Computed values

At the DFT (LDA) level, LaY$_3$O$_6$ (space group Cm) shows an average electron effective mass of 1.01 m₀.
According to TPSS, Re substituting for Zn in zinc-blende ZnS (space group F-43m) (25% Re) (remark: doubtful: the moment doesn't fit the electron count, so bands are partly filled on this k-mesh) has a calculated E$_{gap}$ (HOMO-LUMO) of 0.000 eV.
According to HSE06+D3(BJ), W$_5$S$_7$Se$_3$ (space group Cm) has a calculated E$_g$ (direct) of 2.229 eV and a hole effective mass m$_h$* harmonically averaged over directions of 0.653 m₀. In the lab, WS1.4Se0.6 (alloy, P63/mmc) shows an optical gap of 1.81 eV (1 layer, micro-photoluminescence peak). In the lab, WS1.4Se0.6 (hexagonal monolayer, P63/mmc) shows a hole mass of 0.5 m_e (monolayer, nano-ARPES).
According to DFT-r2SCAN, a (1 0 0)-oriented surface of TaCo$_4$Al$_3$ (space group I4/mmm) (film thickness 4.1 Å) has a magnetic moment per atom of 0.48 μB per atom.
At the v2-sregTM level, a (0 0 1)-oriented surface of ScHfZr$_2$ (space group Pnma) (film thickness 6.4 Å) shows a WF of 3.30 eV.
At the r²SCANh level, Zn2ZrSn3O10 (space group Cm) shows a calculated band gap E$_g$ of 3.27 eV.
At the SevenNet-l3i5 (machine-learned potential) level, a neutral Si vacancy (site 6 of 7) in GeSi13 (space group Imm2) (70-atom cell, Ge-rich) shows an E$_f$ of 1.83 eV.
At the DFT-PBEsol level, a (0 0 1)-oriented surface of LaNiAu$_2$ (space group Cmcm) (film thickness 3.7 Å) shows a WF of 4.80 eV.